* W₂MoVS₈ (space group Pmm2): PBE+D3(BJ) theoretical band gap 0.00 eV
* SnSi₂O₆ (space group C222): HSE06@PBE theoretical band gap 4.99 eV
* Ge₃Si (space group P4̄m2): vdW-DF-cx theoretical band gap 0.23 eV
* Bi₂O₂Se (space group I4/mmm), under biaxial strain of +1.6% in the (001) plane, other dimensions fixed: GGA-PBEsol theoretical band gap 0.25 eV
* RuCo₂Si₆ (space group P3̄m1), uniaxially strained by +3% along [0001], zero transverse strain: GGA-PBE theoretical band gap 0.00 eV
* HfNb₆N₇ (space group R3̄m): LAK theoretical band gap 0.00 eV
* Ba2BiSbO6 (space group Fm-3m), +2.4% biaxial strain in the (001) plane: PBEsol+D3 theoretical band gap 1.27 eV
* ferruccite (NaBF₄): PBE0@PBE theoretical band gap 10.81 eV
* h-BN (space group P63/mmc), -1.5% biaxial strain in the (0001) plane: DFT-LDA theoretical band gap 3.48 eV [observed: unstrained BN (hexagonal, P63/mmc): band gap = 6.0 eV]
* YNbO₄ (space group P4̄m2), pressure: 16 GPa: PW91 theoretical band gap 1.65 eV [observed: YNbO4 (C2/c) at ambient pressure: optical gap = 4.3 eV (luminescence excitation spectrum)]
* MgZnO₂ (space group P3m1), ε_biax = -1% in the (0001) plane: HSE06@PBE theoretical band gap 3.48 eV [observed: Mg0.5Zn0.5O (alloy): band gap = 4.5 eV (film)]
* Tl2As2SnS6 (space group P-3), +1.5% uniaxial strain along [0001]: HSE06@PBE theoretical band gap 1.71 eV [observed: unstrained Tl2As2SnS6 (P-3): band gap = 1.68 eV (powder, diffuse reflectance)]
* theta-TaN, ε_biax = -3% in the (0001) plane: optB88-vdW theoretical band gap 0.00 eV [observed: unstrained TaN (ε, hexagonal, P-62m): band gap = 0 eV (a metal, no gap)]
* GeZnO₂ (space group Pmc2₁): GGA-PBE theoretical band gap 2.20 eV
* CeAlGe (space group I4₁md), -1.5% uniaxial deformation along [100]: GGA-PBEsol theoretical band gap 0.00 eV
* wurtzite CuCl: GW (G₀W₀@PBE) theoretical band gap 1.65 eV [observed: CuCl (F-43m): band gap = 3.4 eV]